Ba2OsBiO6 (R-3) by PBEsol (remark: not the ground state; without LO-TO splitting) → highest-frequency Γ mode without LO–TO splitting 716 1/cm
A15 V3Sn, (001)-plane biaxial strain: +1%, cell clamped out of plane by HSE06 (remark: without LO-TO splitting) → highest-frequency Γ mode without LO–TO splitting 261 1/cm
InGa2AlAs4 (Amm2), [100] axis strained uniaxially by -1% by PET-OMat-S (machine-learned potential) (remark: without LO-TO splitting) → highest-frequency Γ mode without LO–TO splitting 336 1/cm
CoB (Pnma), (001) biaxial strain, ε = +1.6% by PBEsol (remark: without LO-TO splitting) → highest-frequency Γ mode without LO–TO splitting 682 1/cm
hexagonal CdS by PBEsol (remark: without LO-TO splitting) → highest-frequency Γ mode without LO–TO splitting 295 1/cm; vs expt.: CdS (F-43m): highest zone-centre phonon 246 cm⁻¹ (film, 4.1 nm, 100 K, in situ resonant Raman)
WP2 (C2/m) by r2SCAN (remark: without LO-TO splitting) → highest-frequency Γ mode without LO–TO splitting 482 1/cm; vs expt.: highest zone-centre phonon 508 cm⁻¹ (single crystal, Raman scattering)
WPt2Cu (P4/mmm), (100) biaxial strain, ε = +1.5% by PBEsol (remark: without LO-TO splitting) → highest-frequency Γ mode without LO–TO splitting 205 1/cm
YIn2S3 (P-3m1) by HSE06 (remark: without LO-TO splitting) → highest-frequency Γ mode without LO–TO splitting 261 1/cm